First-principles data

DFT (PBEsol) run on Al₄CN₂Se (I4̄2m, no. 121) finished: K0 = 143 GPa
DFT (LDA) run on ScSeS (P1̄, no. 2) finished: K0 = 66 GPa
r²SCAN+SOC run on SrAg₃Al₂ (P6/mmm, no. 191) finished: volume = 21 Å3/atom
r²SCAN+D3(BJ) run on cadmium telluride (CdTe) (R3̄m, no. 166) finished: volume = 33 Å3/atom [expt.: CdTe (F-43m): volume = 34.01 Å³/atom (diffraction)]